NiPdAu2In [P3m1, no. 156]; HSE06; density of states within about 0.4 eV of the Fermi level 0.387 states/eV per atom
OsGaO4 [P2_1/c, no. 14], (100)-plane biaxial strain: +0.5%; vdW-DF-cx; density of states within about 0.4 eV of the Fermi level 0.553 states/eV per atom
B6AlSb6As [R3m], at 2 GPa; r²SCAN; density of states within about 0.4 eV of the Fermi level 0.101 states/eV per atom
θ-Al2Cu [I4/mcm, no. 140]; LDA; density of states within about 0.4 eV of the Fermi level 0.339 states/eV per atom
Ni2Au3CuSn6 [P-31m, no. 162]; PBEsol (remark: doubtful: the average over energy may be far from the value at the Fermi level itself, and can even change the other way); density of states within about 0.4 eV of the Fermi level 0.396 states/eV per atom
VAu4 [I4/m, no. 87], up-up-down magnetic order; vdW-DF2; density of states within about 0.4 eV of the Fermi level 0.718 states/eV per atom; spin polarisation near the Fermi level 22.88 %; largest spin moment on one atom 1.963 μB; energy relative to the parallel start -26.20 meV per V atom [experiment: VAu4 (I4/m): ordered moment = 1 μB (for V, pulsed-field magnetization)]
AlGa5N5As [P3m1, no. 156]; r2SCAN+rVV10; density of states within about 0.4 eV of the Fermi level 0.080 states/eV per atom
MgNi2Te3 [P6322], +1.6% biaxial strain in the (0001) plane; PBEsol+SOC; density of states within about 0.4 eV of the Fermi level 0.610 states/eV per atom; energy relative to the unstrained cell 3.630 meV/atom; mean in-plane stress, positive in tension 1.847 GPa
Mn6B2Si [Immm, no. 71], (100)-plane biaxial strain: -2.4%; v2-sregTM; density of states within about 0.4 eV of the Fermi level 1.033 states/eV per atom
RhZn13 [C2/m, no. 12]; HSE06; density of states within about 0.4 eV of the Fermi level 0.170 states/eV per atom
PdPtB [Pmn2_1, no. 31]; PBEsol; density of states within about 0.4 eV of the Fermi level 0.270 states/eV per atom
Co2Pd3Pt3 [Fmmm, no. 69]; LDA (remark: not the ground state); density of states within about 0.4 eV of the Fermi level 1.653 states/eV per atom; largest spin moment on one atom 1.959 μB
Pd2Ni [I4/mmm, no. 139], NSP calculation; HSE03; density of states within about 0.4 eV of the Fermi level 1.270 states/eV per atom
HfTaTeSSe2 [Pm, no. 6], (001)-plane biaxial strain: -1.2%; HSE06; density of states within about 0.4 eV of the Fermi level 0.347 states/eV per atom
Ca2Sc3Se6 [C2/m]; HSE06; density of states within about 0.4 eV of the Fermi level 0.282 states/eV per atom
Li5Ir6Al [Immm], on the lattice of Mg5Ir6Al; N12; density of states within about 0.4 eV of the Fermi level 1.125 states/eV per atom
Ti2NbCo8Al [Fmmm, no. 69], +2% biaxial strain in (001), no Poisson relaxation; r2SCAN+rVV10; density of states within about 0.4 eV of the Fermi level 0.930 states/eV per atom
NpSn3 [P4/mmm, no. 123]; r²SCAN; density of states within about 0.4 eV of the Fermi level 0.678 states/eV per atom; largest spin moment on one atom 3.913 μB [experiment: NpSn3 (AuCu3 type, Pm-3m): ordered moment = 0.29 μB (for Np, from Mössbauer effect, not neutrons)]
ordered Mg0.75Cd0.25IrRhAl [P-43m, no. 215]; SCAN (remark: doubtful); density of states within about 0.4 eV of the Fermi level 0.313 states/eV per atom
Ti4Ir3 [R-3, no. 148]; optPBE-vdW; density of states within about 0.4 eV of the Fermi level 1.018 states/eV per atom
Ta2OsIr2NiZn2 [C222]; LDA; density of states within about 0.4 eV of the Fermi level 0.442 states/eV per atom
Ti3Ni4Ge4 [Immm], at 6 GPa; PBEsol (remark: doubtful: the average over energy may be far from the value at the Fermi level itself, and can even change the other way); density of states within about 0.4 eV of the Fermi level 0.576 states/eV per atom
W3VSi8 [Cmmm, no. 65]; r²SCAN; density of states within about 0.4 eV of the Fermi level 0.229 states/eV per atom
Sn3CuAu2 [R-3c]; rMS-RPBEl; density of states within about 0.4 eV of the Fermi level 0.347 states/eV per atom